Fe$_{2}$NiBe$_{3}$ [P6$_{3}$/mmc]
functional: r2SCAN
volume per atom: 9.3 Å³ per atom

orthorhombic CdP$_{2}$
functional: r²SCAN+rVV10
volume per atom: 23.1 Å³ per atom
measured: volume = 23.07 Å³/atom (diffraction)

LaNiAl$_{3}$ [I4mm]
functional: r2SCAN
volume per atom: 19.2 Å³ per atom

Li2CuF4 [C2/c]
functional: r2SCAN
volume per atom: 10.3 Å³ per atom

YNb$_{4}$N$_{5}$ [R$\bar{3}$m]
functional: r2SCAN
volume per atom: 11.3 Å³ per atom

bcc Sb
functional: r²SCAN+rVV10
volume per atom: 26.5 Å³ per atom
measured: Sb (R-3m): volume = 30.14 Å³/atom (diffraction)

PbSnF$_{6}$ [R$\bar{3}$]
functional: optB86b-vdW
volume per atom: 13.6 Å³ per atom

RbBiF$_{6}$ [Fm$\bar{3}$m]
functional: PBE0
volume per atom: 27.9 Å³ per atom
measured: RbBiF6 (R-3): volume = 16.93 Å³/atom (diffraction)

Ba$_{4}$BeHgAs$_{4}$ [C2/m]
functional: r²SCAN+rVV10
volume per atom: 34.5 Å³ per atom

CuBeP [P4/nmm], no spin
functional: r2SCAN
volume per atom: 12.5 Å³ per atom

BaPd$_{5}$Al$_{3}$ [Cmcm]
functional: r2SCAN
volume per atom: 18.9 Å³ per atom

NiTi$_{3}$S$_{6}$ [P$\bar{3}$1c]
functional: r2SCAN
volume per atom: 17.1 Å³ per atom
measured: volume = 16.95 Å³/atom (diffraction)